crystal & symmetry & case & theory & result & experimental value \\
\hline
Y2Si3 & Fdd2 & - & vdW-DF2 & density of states within about 0.2 eV of the Fermi level 0.415 states/eV per atom & - \\
Ir2Rh & Immm & same cell size and shape as Ir2Ni & r2SCAN & density of states within about 0.2 eV of the Fermi level 0.858 states/eV per atom; mean Fermi velocity 6.001 10⁵ m/s & - \\
ScPtNiSn & F-43m & - & PBEsol & density of states within about 0.2 eV of the Fermi level 0.584 states/eV per atom; mean Fermi velocity 4.554 10⁵ m/s; shear modulus (Hill average) 29.07 GPa; Young's modulus (Hill average) 82.04 GPa; elastic constant C11 163.9 GPa; elastic constant C12 148.8 GPa & - \\
Sc3Ru2Si & P4/mmm & same cell size and shape as Sc3Ru2Ga & r2SCAN & density of states within about 0.2 eV of the Fermi level 0.389 states/eV per atom; Drude plasma energy (mean over directions) 4.898 eV; Drude plasma energy (in the basal plane) 5.455 eV; Drude plasma energy (along c) 3.531 eV; resistivity times mean free path, ρλ (mean over directions) 13.62 10⁻¹⁶ Ω m²; resistivity times mean free path, ρλ (in the basal plane) 10.82 10⁻¹⁶ Ω m² & - \\
MnTlSn & I4mm & - & LDA & density of states within about 0.2 eV of the Fermi level 0.771 states/eV per atom; mean Fermi velocity 4.441 10⁵ m/s; spin polarisation near the Fermi level -41.53 %; largest spin moment on one atom 3.302 μB; elastic constant C11 85.08 GPa; elastic constant C12 45.72 GPa & - \\
hcp In & P63/mmc & - & LDA+SOC & density of states within about 0.2 eV of the Fermi level 0.454 states/eV per atom; mean Fermi velocity 13.52 10⁵ m/s & - \\
Ca2PtAuP2 & P-6m2 & +4.5% biaxial strain in the (001) plane & PBEsol & density of states within about 0.2 eV of the Fermi level 0.251 states/eV per atom; energy relative to the unstrained cell 28.80 meV/atom; mean in-plane stress, positive in tension 5.196 GPa & - \\
Ba2CuZnAl2 & P-6m2 & - & r2SCAN & density of states within about 0.2 eV of the Fermi level 0.913 states/eV per atom; Drude plasma energy (mean over directions) 4.250 eV; Drude plasma energy (in the basal plane) 5.092 eV; resistivity times mean free path, ρλ (mean over directions) 14.95 10⁻¹⁶ Ω m²; resistivity times mean free path, ρλ (in the basal plane) 10.80 10⁻¹⁶ Ω m² & - \\
SnSTe & C2/m & +1.6% equibiaxial strain in (100), other strain components zero & r2SCAN & density of states within about 0.2 eV of the Fermi level 0.149 states/eV per atom & - \\
La3CuGe3 & Imm2 & -2% equibiaxial strain in (001) & BLYP & density of states within about 0.2 eV of the Fermi level 0.778 states/eV per atom & - \\
TiNbSiC & P63mc & - & SG4 & density of states within about 0.2 eV of the Fermi level 0.396 states/eV per atom & - \\
Mn3Si & Pm-3m & same cell size and shape as Mn3Ge & r2SCAN & density of states within about 0.2 eV of the Fermi level 0.643 states/eV per atom; mean Fermi velocity 2.724 10⁵ m/s; spin polarisation near the Fermi level -49.00 %; largest spin moment on one atom 3.240 μB & unstrained Mn3Si (Fm-3m): ordered moment = 1.72 μB (single crystal, for Mn, single-crystal neutron diffraction) \\